Simulation summary

hybrid DFT (HSE06) run on monoclinic NbLaBa2O6 [C2/m, No. 12] finished: volume = 16 Å³ per atom [experiment: volume 16.10 Å³/atom (diffraction)]
DFT (r2SCAN) run on ZrIr2Zn [P4/mmm], +1.5% biaxial strain in the (110) plane, other dimensions held finished: mean distance to the nearest neighbour = 2.773 Å, shortest distance from Zr to its first shell of neighbours = 2.773 Å, longest distance from Zr to its first shell of neighbours = 2.994 Å